monoclinic calcium peroxide (space group C2/c, #15) was studied in DFT-r2SCAN, where its magnetic moment per atom equals 0.00 μB/atom. a (103)-oriented tetragonal Pd₂CaGe₂ surface (space group I4/mmm, #139) was studied in r²SCAN+rVV10, where its surface formation energy equals 1.08 J/m^2. Within DFT-r2SCAN, trigonal Ga₂NbMg₂B₄ (space group P3̄m1, #164) is found to have a magnetic moment per atom of 0.00 μB/atom. Within r²SCAN+rVV10, a (001)-oriented monoclinic ZrSeS surface (space group C2/m, #12) (remark: perhaps lowered by a distortion) is found to have a surface formation energy of 0.34 J/m^2. Within DFT-r2SCAN, cubic Ru₃ZrC (space group Pm3̄m, #221) is found to have a D_calc of 9.99 g cm⁻³, a signed distance to the hull of all other phases (positive above) of 28 meV/atom, an atomization energy per atom of 6.80 eV per atom and an electronic DOS g(EF) of 0.28 per eV per atom. tetragonal Ni₂YAs₂ (space group P4/nmm, #129) was studied in DFT-r2SCAN, where its D_calc equals 7.45 g cm⁻³, its atomization energy per atom equals 4.68 eV per atom and its electronic DOS g(EF) equals 0.34 per eV per atom. Within BEEF-vdW, hexagonal InNiY (space group P6̄2m, #189) is found to have a magnetic moment per atom of 0.00 μB/atom. Within PBEsol, BN: monolayer hexagonal BN with 2 B and 2 O added, and 1 N removed, structure fc8a4b is found to have a ΔE vs. initial structure of -3.70 eV. Within DFT-HSE06, monoclinic SrCa₂O₆ (space group C2/c, #15) is found to have a calculated minimum vertical gap between the valence and conduction bands of 5.25 eV. Within DFT-HSE06, monoclinic CuBiO₂ (space group P2₁/m, #11) is found to have a calculated minimum vertical gap between the valence and conduction bands of 2.22 eV. Within r²SCAN+rVV10, rhombohedral Y₂CI₂ (space group R3̄m, #166) is found to have a volume of 26.9 Å^3/atom. Within DFT-r2SCAN, tetragonal In₄NiPa₂Te₂ (space group I4/mmm, #139) is found to have a D_calc of 9.02 g cm⁻³, a signed distance to the hull of all other phases (positive above) of 17 meV/atom, an atomization energy per atom of 4.02 eV per atom and an electronic DOS g(EF) of 0.60 per eV per atom. Within RPBE, a (100)-oriented rocksalt hafnium carbide surface (space group Fm3̄m, #225) is found to have an E_ads(H) from RPBE of -0.39 eV, an E_ads(N) from RPBE of 0.19 eV and a hydrogen adsorption energy minus nitrogen adsorption energy calculated with the RPBE functional of -0.58 eV. Within DFT-r2SCAN, tetragonal AgLaSi (space group I4₁md, #109) is found to have a magnetic moment per atom of 0.00 μB/atom. orthorhombic Ba₂GeSi (space group Pmmn, #59) was studied in DFT-PBE, where its volume equals 32.6 Å^3/atom. Measurements on BaTiO3 (Pm-3m) find a volume of 12.87 Å³/atom (diffraction). Measurements on BaTiO3 (P4mm) find a formation enthalpy of -1659.8 kJ/mol (298 K). Within RPBE, cubic barium titanate (space group Pm3̄m, #221) (compare: structure) is found to have a RPBE equilibrium volume of 13.34 Å^3/atom and a ΔEf (RPBE) of -2.887 eV per atom.